Computed values

Formula	Symmetry	System	Functional	Remark	Result	observed
Ga6S2Sb3Se	No. 12	-	PBEsol	-	formation energy -0.16 eV atom⁻¹	-
B20 GeRu	No. 198	(111)-plane biaxial strain: +2.25%	PBEsol	doubtful: the gap is so narrow that the bands may be crossed or inverted	computed band gap Eg 0.08 eV	unstrained GeRu (B20 cubic, P213): band gap = 0.15 eV (ceramic, electrical resistivity)
Cl6CsInTl2	No. 146	-	r2SCAN	-	formation energy -1.50 eV atom⁻¹	-
CaIrLa	No. 107	-	rSCAN	doubtful	electronic DOS in a window of about ±0.2 eV centered on the Fermi energy 0.631 states/eV per atom; average Fermi velocity 2.404 10⁵ m/s	-